Computed values

[MS2] C in #227 (remark: without LO-TO splitting): highest zone-center phonon frequency = 1368 cm⁻¹ [observed: highest zone-centre phonon 1332 cm⁻¹ (diamond, single crystal, Raman)]
[DFT (PBEsol)] CuIrY4Zn2 in #166 (remark: without LO-TO splitting): highest zone-center phonon frequency = 174 cm⁻¹
[PET-OMat-S (machine-learned potential)] NiAg in P4/mmm (remark: without LO-TO splitting): highest zone-center phonon frequency = 223 cm⁻¹
[MACE-MPA-0 (machine-learned potential)] CGeHfW in #160 (remark: without LO-TO splitting): highest zone-center phonon frequency = 482 cm⁻¹
[MACE-MPA-0 (machine-learned potential)] AlSnSr in #194 (remark: without LO-TO splitting): highest zone-center phonon frequency = 271 cm⁻¹
[revPBE] PbSi in #225 (remark: without LO-TO splitting): highest zone-center phonon frequency = 169 cm⁻¹
[CHGNet 0.3.0 (machine-learned potential)] AlBN2 in #156, under uniaxial strain of +2.4% in the [0001] direction (remark: without LO-TO splitting): highest zone-center phonon frequency = 928 cm⁻¹
[DFT (r2SCAN)] AlLi2Pd in #216 (remark: without LO-TO splitting): highest zone-center phonon frequency = 433 cm⁻¹
[PBE+D3(BJ)] SSb2SeTe in #160, +1.5% isotropic strain within the (0001) plane (remark: without LO-TO splitting): highest zone-center phonon frequency = 221 cm⁻¹
[DFT (PBE)] Al4Sr in #139, under uniaxial strain of +3% in the [001] direction (remark: without LO-TO splitting): highest zone-center phonon frequency = 334 cm⁻¹
[rigid-ion Morse (force field)] MgSiO3 in R32 (remark: without LO-TO splitting): highest zone-center phonon frequency = 914 cm⁻¹ [observed: MgSiO3 (R-3): highest zone-centre phonon 802 cm⁻¹ (powder, 293 K, Raman spectroscopy)]
[SevenNet-0 (machine-learned potential)] N2ScY in #12, under uniaxial strain of +1.6% in the [100] direction (remark: without LO-TO splitting): highest zone-center phonon frequency = 611 cm⁻¹
[MACE-MPA-0 (machine-learned potential)] CrCuS4W in #10 (remark: without LO-TO splitting): highest zone-center phonon frequency = 414 cm⁻¹
[DFT-LDA] MgZn2S3 in P3m1, +1% biaxial strain in the (0001) plane (remark: without LO-TO splitting): highest zone-center phonon frequency = 385 cm⁻¹
[PET-OMat-S (machine-learned potential)] Ag2CoSb in #225 (remark: not the ground state; without LO-TO splitting): highest zone-center phonon frequency = 123 cm⁻¹
[GFN1-xTB (tight binding)] zinc-blende InP, -3% isotropic strain within the (001) plane (remark: without LO-TO splitting): highest zone-center phonon frequency = 350 cm⁻¹ [observed: InP (F-43m): highest zone-centre phonon 304 cm⁻¹ (at room temperature, by Raman scattering, on a single crystal)]